Computed values

* MoSTe (R3m): rev-vdW-DF2 enthalpy of formation -0.60 eV/atom
* M'-YTaO4 (P2/c), -3% biaxial strain in the (100) plane: DFT-LDA V/N 11.3 Å^3/atom; vs experimental value: unstrained YTaO4 (P2/c): volume = 12.21 Å³/atom (diffraction)
* wurtzite lanthanum mononitride (P6₃mc): DFT (r2SCAN) lowest zone-centre optic mode frequency (negative when imaginary) 94.34 cm^-1
* ScPb₂TaO₆ (Pmm2), uniaxial [100] strain of -3%, laterally clamped: mBJ hole effective mass (harmonic mean over directions) 0.598 m0
* La₃Y₃TaNbO₁₄ (P1): SevenNet-0 (machine-learned potential) V/N 14.4 Å^3/atom
* AgAlC₂O₆ (R-3): MACE-MPA-0 (machine-learned potential) lowest zone-centre optic mode frequency (negative when imaginary) 84.08 cm^-1
* ordered Ga₀.₅Al₀.₅ (R-3m): DFT (PBEsol) (remark: doubtful: the k-mesh, or the interpolation on it, may be too coarse) cell parameter along the c axis 13.61 Å, ρ_calc 4.738 g/cm3, mean NN distance 2.832 Å, shortest Al–neighbor distance in the first coordination shell 2.832 Å, maximum first-shell bond length around aluminum 2.937 Å
* gallium monotelluride, two-dimensional (2D) nanosheet, -1% equibiaxial in-plane strain: DFT (PBEsol) strain energy E_s 1.981 meV/atom, average in-plane stress (tensile positive) -0.801 N/m
* Rh2NiCu2Al5 (C2/m), +1.6% uniaxial strain along [010]: SevenNet-0 (machine-learned potential) strain energy E_s 1.213 meV/atom, uniaxial stress (+ tensile, − compressive) 1.727 GPa
* niobium disilicide (I4/mmm), constrained to the WSi₂ lattice: DFT (PBE) calculated VBM–CBM gap 0.00 eV; vs experimental value: unstrained NbSi2 (phase not stated): band gap = 0 eV (metallic, no gap)
* ZrSnSe₄, two-dimensional (2D) nanosheet: DFT (PBEsol) E_vac − E_F 5.88 eV
* InSbSe2Te (R3m): DFT-LDA polycrystalline shear modulus in the Voigt-Reuss-Hill approximation 16.19 GPa, polycrystalline Young's modulus (Hill) 43.33 GPa, elastic stiffness constant C11 88.78 GPa, elastic stiffness constant C12 40.19 GPa, elastic stiffness constant C13 31.16 GPa
* In₃BP₄ (P-43m): GLLB-SC hole effective mass (harmonic mean over directions) 0.506 m0
* dilithium oxide (Pn-3m): DFT (PBE) (remark: without LO-TO splitting) highest Γ-point phonon frequency 718 cm^-1; vs experimental value: Li2O (antifluorite, Fm-3m): highest zone-centre phonon = 520 cm⁻¹ (powder, Raman spectroscopy)
* TiVN₂ (P-6m2), 4 GPa: DFT (r2SCAN) lattice constant a 2.820 Å, cell parameter along the c axis 5.133 Å, ρ_calc 5.958 g/cm3, mean NN distance 2.060 Å, average V-site bond length (6 nearest neighbors) 2.048 Å
* chalcopyrite MgSiSb₂: HSE06@PBE calculated E_g (direct) 1.435 eV